r2SCAN predicts that Sr₂Mg₂SiGe in No. 26 has a lowest optical phonon frequency at Γ (imaginary shown as negative) of 85.27 cm⁻¹.
r²SCAN+D3(BJ)-ATM predicts that Cs₂ScLuS₄ in No. 164 has an ε(0) of 12.5.
HSE06 predicts that Pd₅SiAs in No. 123 has an E_f of -0.56 eV per atom.
r2SCAN gives GeS₂ (germanium disulphide) in No. 43 (remark: doubtful: two programs disagree under PBEsol) a length of lattice vector a of 11.20 Å and a unit-cell edge length c of 7.919 Å. Measurements on it find a = 11.66, b = 22.34, c = 6.86 Å (diffraction, on the paper's own axes).
PBEsol gives RbMgCl₃ (rubidium magnesium trichloride) in No. 221 (-0.5% biaxial strain in the (110) plane) a lowest optical phonon frequency at Γ (imaginary shown as negative) of 66.75 cm⁻¹, a one-third of the trace of the high-frequency dielectric tensor of 2.922 and a zero-frequency electronic refractive index (directional average) of 1.709.
LDA predicts that P2S3 in P21/c has a V/N of 20.0 Å³/atom.
OFR2 gives GaAlNAs in No. 17 (+1% biaxial strain in the (010) plane) (remark: doubtful: the average over energy may be far from the value at the Fermi level itself, and can even change the other way) a near-Fermi-level density of states (DOS, window half-width ≈ 0.2 eV) of 0.165 states/eV per atom.
PBEsol gives Ca₄BiTe₂Br in No. 139 (at 1.5 GPa) a V/N of 29.8 Å³/atom.
PBEsol gives Al₂InP₃ in No. 182 a V/N of 17.6 Å³/atom.
MACE-MPA-0 (machine-learned potential) predicts that Pt₆AlGe in No. 121 has an E_f of -0.52 eV per atom.
HSE06 gives La₆InAgZn₄ in No. 139 (-2.4% uniaxial strain along [001]) a V/N of 27.8 Å³/atom.
r2SCAN predicts that NaCd2AlS4 in I-42m has an average electron effective mass of 0.23 m₀.